First-principles data

formula  symmetry  case  method  result  lab value
Ge1 O8 Si1 Zr2  Cmm2  Cmm2 order with 60% unlike pairs  DFT (r2SCAN)  lattice constant a 6.436 Å; lattice constant b 6.484 Å; lattice constant c 6.096 Å; density 5.368 g/cm³; mean distance to the nearest neighbour 1.872 Å  -
HfZrN2  P-6m2  -3% uniaxial strain along [0001]  DFT (r2SCAN)  lattice constant a 3.177 Å; lattice constant c 21.16 Å; density 10.69 g/cm³; mean distance to the nearest neighbour 2.255 Å; shortest distance from N to its first shell of neighbours 2.244 Å; longest distance from N to its first shell of neighbours 2.278 Å  -
alpha-GaPO4  P3121  +0.75% biaxial strain in the (0001) plane  DFT-PBE  lattice constant a 5.047 Å; lattice constant c 11.21 Å; density 3.316 g/cm³; mean distance to the nearest neighbour 1.596 Å; shortest distance from P to its first shell of neighbours 1.547 Å; longest distance from P to its first shell of neighbours 1.548 Å  unstrained GaPO4 (P3121): a = 4.903, c = 11.051 Å (291 K, powder X-ray diffraction); unstrained GaPO4 (trigonal, P3121): density 3.567 g/cm³
Ga3 In1 Te4  P3m1  -1% uniaxial strain along [1-100]  PBE+D3(BJ)  lattice constant a 4.109 Å; lattice constant c 16.83 Å; density 5.594 g/cm³; mean distance to the nearest neighbour 2.624 Å; shortest distance from In to its first shell of neighbours 2.613 Å; longest distance from In to its first shell of neighbours 2.817 Å  -
N2 V1 W1  Imm2  +2% biaxial strain in the (010) plane  DFT-PBEsol  lattice constant a 2.858 Å; lattice constant b 5.423 Å; lattice constant c 4.929 Å; density 11.42 g/cm³; mean distance to the nearest neighbour 2.121 Å; shortest distance from N to its first shell of neighbours 2.118 Å  -
Br1 P1 Sc2  P4/mmm  at 12 GPa  DFT-PBEsol  lattice constant a 4.551 Å; lattice constant c 3.127 Å; density 5.147 g/cm³; mean distance to the nearest neighbour 2.761 Å; shortest distance from Sc to its first shell of neighbours 2.761 Å; longest distance from Sc to its first shell of neighbours 2.761 Å  -
F1 H1 Hf2  P-4m2  at 6 GPa  DFT-PBE  lattice constant a 3.206 Å; density 11.65 g/cm³  -
Ga1 In1 N2  Cm  -3% uniaxial strain along [001]  DFT-PBEsol  lattice constant a 5.867 Å; lattice constant b 10.15 Å; lattice constant c 5.267 Å; density 6.749 g/cm³; mean distance to the nearest neighbour 1.986 Å; shortest distance from N to its first shell of neighbours 1.920 Å  -
Ir1 O5 W1  Amm2  -  DFT-PBE  lattice constant a 3.799 Å; lattice constant b 3.961 Å; lattice constant c 12.48 Å; density 8.065 g/cm³; mean distance to the nearest neighbour 1.907 Å; shortest distance from W to its first shell of neighbours 1.803 Å  -
Ag2 Cu2 F1 P1  P4mm  at 10 GPa  DFT (LDA)  lattice constant a 3.692 Å; lattice constant c 5.562 Å; density 8.605 g/cm³; mean distance to the nearest neighbour 2.267 Å; shortest distance from F to its first shell of neighbours 2.235 Å; longest distance from F to its first shell of neighbours 2.347 Å  -
Na2BiSbO6  R3  +0.5% biaxial strain in the (0001) plane  DFT (r2SCAN)  lattice constant a 5.485 Å; lattice constant c 15.76 Å; density 5.734 g/cm³; mean distance to the nearest neighbour 2.082 Å; shortest distance from Bi to its first shell of neighbours 2.105 Å; longest distance from Bi to its first shell of neighbours 2.148 Å  -
WMo2Re2S10  -  sheet  DFT-PBE  lattice constant a 3.129 Å; lattice constant b 28.32 Å; mean distance to the nearest neighbour 2.392 Å; height between the outermost atoms 3.230 Å; shortest distance from Re to its first shell of neighbours 2.357 Å; longest distance from Re to its first shell of neighbours 2.476 Å  -
ZrTi6N7  R-3m  -  DFT-PBE  lattice constant a 3.040 Å; lattice constant c 52.16 Å; density 5.684 g/cm³; mean distance to the nearest neighbour 2.139 Å; shortest distance from Zr to its first shell of neighbours 2.255 Å; longest distance from Zr to its first shell of neighbours 2.255 Å  -
baddeleyite-type HfO2  -  +1.2% biaxial strain in the (001) plane  DFT (r2SCAN)  lattice constant a 5.154 Å; lattice constant b 5.221 Å; lattice constant c 5.220 Å; density 10.11 g/cm³; mean distance to the nearest neighbour 2.084 Å; shortest distance from Hf to its first shell of neighbours 2.055 Å  HfO2 (P21/c): a = 5.116, b = 5.172, c = 5.295 Å (on the paper's own axes); unstrained HfO2 (monoclinic, P21/c): density 10.3 g/cm³ (powder)
Na1 O6 Tl1 V2  C2/c  -  PBE+U  lattice constant a 10.96 Å; lattice constant b 10.42 Å; lattice constant c 6.004 Å; β of the conventional cell 105.0 °  -
Ga2 Ir2 Sb2 Y3  C2/m  +0.5% uniaxial strain along [001]  DFT-PBEsol  lattice constant a 10.58 Å; lattice constant b 4.474 Å; lattice constant c 8.955 Å; density 9.353 g/cm³; mean distance to the nearest neighbour 2.681 Å; shortest distance from Ga to its first shell of neighbours 2.513 Å  -